Computed values

Experimentally, BaRu2As2 (I4/mmm) has a Debye temperature of 271 K (ThCr2Si2-type tetragonal, ceramic, calorimetric, low-temperature heat capacity). With DFT (PBEsol), we obtain for ThCr2Si2-type BaRu2As2 an elastic constant C33 of 89.38 GPa, an elastic constant C44 of 37.02 GPa, a Poisson's ratio (Hill average) of 0.277, a longitudinal speed of sound in a polycrystal of 4.331 km/s, a transverse speed of sound in a polycrystal of 2.404 km/s and an elastic Debye temperature of 290.3 K.

With PET-MAD-S 1.6 (machine-learned potential), we obtain for RhCu5 in No. 65 (+5.4% shear strain between [100] and [001]) an energy relative to the unstrained cell of 10.08 meV/atom and a shear stress of 5.001 GPa.

With SevenNet-l3i5 (machine-learned potential), we obtain for Na2Au2SnPbO4 in No. 5 (remark: doubtful: it relaxed to a cell whose proportions differ from the given one's by over 8%; without LO-TO splitting) a top optical phonon of 511 cm⁻¹.

Calculations on Zn4SSe3 in P-43m with DFT (PBEsol) yield a theoretical band gap of 1.39 eV.

With DFT (PBEsol), we obtain for K2AgLiTeSe in I212121 (remark: without LO-TO splitting) a top optical phonon of 305 cm⁻¹.

With DFT (PBEsol), we obtain for InGaAl2O6 in No. 148 (-1% uniaxial strain along [0001]) (remark: without LO-TO splitting) a top optical phonon of 691 cm⁻¹.

With DFT (LDA), we obtain for In2SnSe5 in P1 a volume of 30.5 Å³ per atom.

Calculations on strontium zinc oxide in No. 166 (+1% biaxial strain in the (10-10) plane) with r²SCAN+D4 yield a static permittivity of 6.6.

Calculations on FePb3SeTe3 in No. 160 with r²SCAN+rVV10 (remark: not the ground state; doubtful: the run may have ended in a false, metastable or unconverged electronic or spin state) yield a density of states within about 0.2 eV of the Fermi level of 0.414 states/eV per atom and a spin polarisation near the Fermi level of -97.04 %.

With hybrid DFT (HSE06), we obtain for HfGaAl2 in No. 139 a density of states within about 0.2 eV of the Fermi level of 0.229 states/eV per atom, a mean Fermi velocity of 9.099 10⁵ m/s, a shear modulus (Hill average) of 88.91 GPa, a Young's modulus (Hill average) of 211.2 GPa, an elastic constant C11 of 202.0 GPa and an elastic constant C12 of 103.5 GPa.

With rev-vdW-DF2, we obtain for K2PtSeS in C2/c a volume of 25.7 Å³ per atom.

Calculations on Mg3VO4 in No. 13 (-2.4% biaxial strain in the (100) plane) with r²SCAN+rVV10 yield a volume of 9.0 Å³ per atom.